Simulation summary

BaCaNb2O6 (P4/mmm, no. 123) | SevenNet-0 (machine-learned potential) | enthalpy of formation: -2.74 eV/atom
ZrFeH (Pmma) | rVV10 | enthalpy of formation: -0.28 eV/atom
La2HfRh4Si3 (P-4m2, no. 115) | BEEF-vdW | enthalpy of formation: -0.98 eV/atom
Co5Al (P4/mmm) | LDA | enthalpy of formation: -0.09 eV/atom
LaSb (P4/mmm, no. 123) | vdW-DF (remark: doubtful: it includes the strain energy of another functional's geometry) | enthalpy of formation: -0.97 eV/atom; vs measured: LaSb (Fm-3m): formation enthalpy -261.1 kJ/mol (300 K, direct-reaction isoperibol calorimetry)
Pt7Ge (Fm-3m, no. 225) | r²SCAN | enthalpy of formation: -0.13 eV/atom
NbWMn2 (Fm-3m, no. 225) | r²SCAN | enthalpy of formation: 0.15 eV/atom
Au3Ge (Pmmn, no. 59) | PET-MAD-S 1.6 (machine-learned potential) (remark: doubtful: it relaxed to a cell whose proportions differ from the given one's by over 8%) | enthalpy of formation: 0.15 eV/atom